Simulation summary

ScTeCl [C2/m] | r2SCAN+rVV10 (remark: without LO-TO splitting) | top optical phonon 290 cm-1
SnPb3Te4 [R-3m] | r2SCAN+rVV10 (remark: without LO-TO splitting) | top optical phonon 129 cm-1; vs expt.: Sn0.25Pb0.75Te (alloy, Fm-3m): highest zone-centre phonon = 35.7 cm⁻¹ (film, 300 K, infrared reflectivity)
TiPN3 [Cc] | r²SCAN (remark: without LO-TO splitting) | top optical phonon 1173 cm-1
FeAs2P2 [C2221] | r²SCAN (remark: without LO-TO splitting) | top optical phonon 444 cm-1